First-principles data

Within HISS, Pt3Au6Zn2Hg (Cmm2) is found to have a V/N of 16.5 Å^3/atom. Within HSE06, Sr2IrCd (Cm) is found to have a V/N of 36.1 Å^3/atom. Within SevenNet-0 (machine-learned potential), KAgAl2S4 (I-42m) is found to have a V/N of 24.3 Å^3/atom. CSi3 (P-6m2) (biaxial ε_∥ = +0.75%, (0001) plane) was studied in PBEsol, where its V/N equals 14.6 Å^3/atom. 3R-NbSe2 (R3m) was studied in optPBE-vdW, where its V/N equals 23.2 Å^3/atom. Experimentally, it has a volume of 21.62 Å³/atom (diffraction). Within AM05, Al5PAsSb3 (R3m) is found to have a V/N of 26.2 Å^3/atom. Within r²SCAN, Sc2B3N5 (Imm2) is found to have a V/N of 8.2 Å^3/atom. Within r²SCAN, Sr2CaMg3 (P4/mmm) is found to have a V/N of 35.1 Å^3/atom. BaPbHf2O6 (Cm) was studied in HSE06, where its V/N equals 15.9 Å^3/atom. Within PBEsol, InAl2BN4 (P-42m) (at 2.5 GPa) is found to have a V/N of 10.1 Å^3/atom. Within r²SCAN, AlB2-type CaSi2 (P6/mmm) (at 10 GPa) is found to have a V/N of 17.9 Å^3/atom. In experiments on CaSi2 (P-3m1) at ambient pressure, the volume is 22.25 Å³/atom (diffraction). Within r²SCAN+SOC, InGa3P3Sb (R3m) (biaxial ε_∥ = -0.5%, (0001) plane) is found to have a V/N of 23.5 Å^3/atom.